{"formula": "CaIn2Te4", "sg": "I4/m", "xc": "DFT (LDA)", "lowest optical phonon at the zone centre (negative if imaginary) [cm⁻¹]": -49.94}
{"formula": "VGeO4", "sg": "I-4", "case": "-1% uniaxial strain along [001]", "xc": "HISS", "net moment [μB/atom]": 0.17}
{"formula": "TiNi2P2", "sg": "I4/mmm", "xc": "PET-OMat-S (machine-learned potential)", "bulk modulus [GPa]": 182}
{"formula": "InGaAl4P2As4", "sg": "Cm", "case": "+2% biaxial strain in the (100) plane", "xc": "LC-ωPBE", "calculated band gap [eV]": 6.33}
{"formula": "ScZrZn", "sg": "P4/nmm", "xc": "SevenNet-l3i5 (machine-learned potential)", "volume [Å³/atom]": 20.7}
{"formula": "strontium pyroniobate", "sg": "C2/m", "xc": "DFT (r2SCAN)", "energy of formation [eV/atom]": -3.13}
{"formula": "RbC2N2Br", "sg": "C2/m", "case": "-2.25% biaxial strain in the (001) plane", "xc": "DFT-PBEsol", "volume [Å³/atom]": 27.6}
{"formula": "LaHfRh2", "sg": "P4/mmm", "xc": "SG4", "volume [Å³/atom]": 19.2}
{"formula": "ZrTiSn2C4", "sg": "P3m1", "xc": "optB86b-vdW", "hole mass (harmonic mean over directions) [m_e]": 0.506}
{"formula": "Ti5Rh3", "sg": "Im-3m", "xc": "TM", "calculated band gap [eV]": 0.00}
{"formula": "MgCdZnO3", "sg": "P63mc", "xc": "DFT-PBEsol", "mean electron mass [m_e]": 0.15}
{"formula": "La3FeRu2Co6", "sg": "C2/m", "xc": "r²SCAN-L", "net moment [μB/atom]": 0.81}
{"formula": "CaY2Pt3", "sg": "P4/mmm", "xc": "DFT-PBEsol", "remark": "without LO-TO splitting", "top optical phonon [cm-1]": 215}
{"formula": "Sr4Sn2TeSe5", "sg": "C2/m", "xc": "DFT (r2SCAN)", "remark": "without LO-TO splitting", "top optical phonon [cm-1]": 178}
{"formula": "InSb3STeSe4", "sg": "Cm", "xc": "HSE06+D3(BJ)", "calculated band gap [eV]": 0.78}
{"formula": "Rh3AsP", "sg": "I212121", "case": "+2.4% biaxial strain in the (100) plane, other dimensions held", "xc": "DFT-PBEsol", "density of states within about 0.2 eV of the Fermi level [states/eV per atom]": 0.537, "energy relative to the unstrained cell [meV/atom]": 24.67, "mean in-plane stress, positive in tension [GPa]": 10.75}
{"formula": "ScIn2AlN4", "sg": "R-3m", "xc": "PET-MAD-S 1.6 (machine-learned potential)", "shear modulus (Hill average) [GPa]": 118.6, "Young's modulus (Hill average) [GPa]": 300.4, "elastic constant C11 [GPa]": 390.1, "elastic constant C12 [GPa]": 150.0, "elastic constant C13 [GPa]": 102.5, "elastic constant C33 [GPa]": 438.2}
{"formula": "Ni3PdSi8", "sg": "Pm-3m", "xc": "DFT (LDA)", "energy of formation [eV/atom]": -0.40}
{"formula": "ScGaN2", "sg": "Cm", "xc": "PET-MAD-S 1.6 (machine-learned potential)", "energy of formation [eV/atom]": -1.25}
{"formula": "titanium disulfide", "sg": "P21/c", "xc": "DFT-PBEsol", "energy of formation [eV/atom]": -1.26, "experiment": "TiS2 (hexagonal, P-3m1): formation enthalpy = -407.1 kJ/mol (298 K)"}
{"formula": "potassium niobate", "sg": "Amm2", "case": "+2.4% biaxial strain in the (001) plane", "xc": "WC", "volume [Å³/atom]": 13.3, "experiment": "unstrained KNbO3 (Amm2): volume = 12.94 Å³/atom (diffraction)"}
{"formula": "Ge5S2Se6Te2", "sg": "P3m1", "xc": "rVV10", "energy of formation [eV/atom]": -0.09}
{"formula": "RbMgAgTe2", "sg": "I-4m2", "case": "-1% uniaxial strain along [001]", "xc": "DFT (LDA)", "calculated band gap [eV]": 1.50}
{"formula": "Sr3PN", "sg": "Cm", "xc": "PET-OMat-S (machine-learned potential)", "energy of formation [eV/atom]": -0.71}